With DFT-PBEsol, we obtain for Cs3NbO8 [I-42m] an elastic constant C33 of 41.00 GPa, an elastic constant C44 of 8.24 GPa, a Poisson's ratio (Hill average) of 0.328, a longitudinal speed of sound in a polycrystal of 3.125 km/s, a transverse speed of sound in a polycrystal of 1.581 km/s and an elastic Debye temperature of 199.4 K. Calculations on InH2F [P4/mmm] with DFT-PBE yield an elastic constant C33 of 216.4 GPa, an elastic constant C44 of 11.03 GPa, a Poisson's ratio (Hill average) of 0.287, a longitudinal speed of sound in a polycrystal of 4.966 km/s, a transverse speed of sound in a polycrystal of 2.712 km/s and an elastic Debye temperature of 360.0 K. With DFT-PBE, we obtain for GaAlSb2 [P-4m2] an elastic constant C33 of 75.42 GPa, an elastic constant C44 of 36.31 GPa, a Poisson's ratio (Hill average) of 0.245, a Vickers hardness (empirical estimate) of 4.396 GPa, a longitudinal speed of sound in a polycrystal of 4.291 km/s and a transverse speed of sound in a polycrystal of 2.492 km/s. When Al0.5Ga0.5Sb (alloy, F-43m) is measured, the Knoop hardness is 335 kgf/mm² (polycrystal). With DFT-PBE, we obtain for CuAu-ordered GaP0.5As0.5 an elastic constant C33 of 112.0 GPa, an elastic constant C44 of 57.35 GPa, a Poisson's ratio (Hill average) of 0.226, a Vickers hardness (empirical estimate) of 6.936 GPa, a longitudinal speed of sound in a polycrystal of 5.324 km/s and a transverse speed of sound in a polycrystal of 3.167 km/s. Calculations on ordered AlAs0.5Sb0.5 [P3m1] with DFT-r2SCAN yield an elastic constant C33 of 138.7 GPa, an elastic constant C44 of 29.54 GPa, a Poisson's ratio (Hill average) of 0.260, a Vickers hardness (empirical estimate) of 5.509 GPa, a longitudinal speed of sound in a polycrystal of 5.311 km/s and a transverse speed of sound in a polycrystal of 3.025 km/s. With PBE+D3, we obtain for H4NF [P6_3mc] an elastic constant C33 of 48.70 GPa, an elastic constant C44 of 4.88 GPa, a Poisson's ratio (Hill average) of 0.419, a longitudinal speed of sound in a polycrystal of 6.439 km/s, a transverse speed of sound in a polycrystal of 2.397 km/s and an elastic Debye temperature of 375.9 K. Calculations on WC-type niobium(III) nitride with DFT (LDA) yield an elastic constant C33 of 838.5 GPa, an elastic constant C44 of 244.9 GPa, a Poisson's ratio (Hill average) of 0.228, a longitudinal speed of sound in a polycrystal of 8.904 km/s, a transverse speed of sound in a polycrystal of 5.288 km/s and an elastic Debye temperature of 795.0 K. Measurements on NbN (hexagonal epsilon-NbN, P63/mmc) find a Poisson's ratio of 0.272 (ceramic, 300 K, ultrasonic interferometry), a longitudinal speed of sound of 8.77 km/s (ceramic, 300 K, ultrasonic interferometry) and a transverse speed of sound of 4.91 km/s (ceramic, 300 K, ultrasonic interferometry). Measurements on NbN (phase not stated) find a Debye temperature of 309 K. With DFT-PBEsol, we obtain for BAlP2 [P3m1] an elastic constant C33 of 303.4 GPa and an elastic constant C44 of 54.29 GPa. Calculations on MgZr2As3Cl [P4/mmm] with DFT-PBEsol yield an elastic constant C33 of 193.9 GPa, an elastic constant C44 of 27.77 GPa, a Poisson's ratio (Hill average) of 0.279, a longitudinal speed of sound in a polycrystal of 5.317 km/s, a transverse speed of sound in a polycrystal of 2.943 km/s and an elastic Debye temperature of 350.7 K. Calculations on copper monochloride (CuCl) [P6_3mc] (using the CuBr cell parameters) with PBE+D4 yield an elastic constant C33 of 43.95 GPa, an elastic constant C44 of 10.17 GPa, a Poisson's ratio (Hill average) of 0.255, a longitudinal speed of sound in a polycrystal of 3.152 km/s, a transverse speed of sound in a polycrystal of 1.807 km/s and an elastic Debye temperature of 210.6 K. As measured, unstrained CuCl (sphalerite, F-43m) has a Debye temperature of 240 K (300 K). As measured, unstrained CuCl (zincblende, F-43m) has a Poisson's ratio of 0.396 (Hill average from single-crystal stiffnesses, ultrasonic pulse), a longitudinal speed of sound of 3.512 km/s (Hill average from single-crystal stiffnesses, ultrasonic pulse) and a transverse speed of sound of 1.456 km/s (Hill average from single-crystal stiffnesses, ultrasonic pulse). Calculations on ordered AlAs0.5P0.5 [P-4m2] with DFT-r2SCAN yield an elastic constant C33 of 126.3 GPa, an elastic constant C44 of 62.25 GPa, a Poisson's ratio (Hill average) of 0.257, a Vickers hardness (empirical estimate) of 7.290 GPa, a longitudinal speed of sound in a polycrystal of 6.940 km/s and a transverse speed of sound in a polycrystal of 3.971 km/s. With GFN1-xTB (tight binding), we obtain for ordered W0.5Mo0.5S2 [P-3m1] (remark: doubtful: it relaxed to a cell whose proportions differ from the given one's by over 8%) an elastic constant C33 of 83.33 GPa, an elastic constant C44 of 9.66 GPa and a Poisson's ratio (Hill average) of 0.276. Calculations on GaAlP2 [P3m1] with DFT (LDA) yield an elastic constant C33 of 191.3 GPa and an elastic constant C44 of 41.20 GPa. Calculations on Si3C2Ge [P3m1] with GFN1-xTB (tight binding) (remark: doubtful: it relaxed to a cell whose proportions differ from the given one's by over 8%) yield an elastic constant C33 of 315.3 GPa and an elastic constant C44 of 63.65 GPa. Calculations on wurtzite aluminium arsenide [P6_3mc] with PBE+D3(BJ) yield an elastic constant C33 of 150.9 GPa and an elastic constant C44 of 31.34 GPa. With PBEsol+D3(BJ), we obtain for Sb2STe2 [R3m] an elastic constant C33 of 73.66 GPa, an elastic constant C44 of 51.66 GPa and a Poisson's ratio (Hill average) of 0.253. Calculations on In2AlP2Sb [I-4m2] with PW91 yield an elastic constant C33 of 78.66 GPa, an elastic constant C44 of 34.29 GPa, a Poisson's ratio (Hill average) of 0.283, a Vickers hardness (empirical estimate) of 4.325 GPa, a longitudinal speed of sound in a polycrystal of 4.621 km/s and a transverse speed of sound in a polycrystal of 2.542 km/s. Calculations on WZrS4 [P-3m1] with PBE+D3(BJ) yield an elastic constant C33 of 56.51 GPa, an elastic constant C44 of 7.77 GPa and a Poisson's ratio (Hill average) of 0.296. With DFT-r2SCAN, we obtain for GeCuPF [P4/mmm] an elastic constant C33 of 315.4 GPa, an elastic constant C44 of 33.45 GPa, a Poisson's ratio (Hill average) of 0.255, a longitudinal speed of sound in a polycrystal of 5.491 km/s, a transverse speed of sound in a polycrystal of 3.148 km/s and an elastic Debye temperature of 425.5 K. Calculations on ScAlAs2 [P4/mmm] with DFT-PBEsol yield an elastic constant C33 of 168.1 GPa, an elastic constant C44 of 26.11 GPa, a Poisson's ratio (Hill average) of 0.283, a longitudinal speed of sound in a polycrystal of 5.537 km/s, a transverse speed of sound in a polycrystal of 3.044 km/s and an elastic Debye temperature of 376.6 K. Calculations on Mg2CdZnO4 [P4/mmm] with DFT-PBEsol yield an elastic constant C33 of 255.8 GPa and an elastic constant C44 of 86.79 GPa. Calculations on elemental tin (Sn) [P6_3/mmc] with DFT-PBEsol yield an elastic constant C33 of 82.91 GPa, an elastic constant C44 of 19.16 GPa, a Poisson's ratio (Hill average) of 0.275, a Vickers hardness (empirical estimate) of 3.383 GPa, a longitudinal speed of sound in a polycrystal of 3.572 km/s and a transverse speed of sound in a polycrystal of 1.990 km/s. In the lab, Sn (I41/amd) shows a Vickers hardness of 7 kgf/mm², or 0.069 GPa (microhardness) and a transverse speed of sound of 1600 m/s (polycrystal). In the lab, Sn (beta (white tin), I41/amd) shows a Poisson's ratio of 0.33. In the lab, Sn (phase not stated) shows a longitudinal speed of sound of 3.32 km/s (plate (bulk) velocity). With DFT-PBEsol, we obtain for wurtzite cadmium(II) sulfide an elastic constant C33 of 95.26 GPa, an elastic constant C44 of 14.92 GPa, a Poisson's ratio (Hill average) of 0.374, a longitudinal speed of sound in a polycrystal of 4.200 km/s, a transverse speed of sound in a polycrystal of 1.886 km/s and an elastic Debye temperature of 217.1 K. Experimentally, it has a C33 of 93.8 GPa (hexagonal, single crystal, constant electric field), a C44 of 14.3 GPa (hexagonal, single crystal), a Poisson's ratio of 0.38, a longitudinal speed of sound of 4.5 km/s (single crystal, 300 K, piezoelectrically active mode), a transverse speed of sound of 1.8 km/s (300 K) and a Debye temperature of 215 K (from elastic constants, low-temperature limit, T = 0). Calculations on Ga2AlP2As [P3m1] (using the In2AlP2As cell parameters) with DFT-PBE yield an elastic constant C33 of 87.86 GPa, an elastic constant C44 of 34.13 GPa, a Poisson's ratio (Hill average) of 0.085, a longitudinal speed of sound in a polycrystal of 4.988 km/s, a transverse speed of sound in a polycrystal of 3.359 km/s and an elastic Debye temperature of 371.3 K.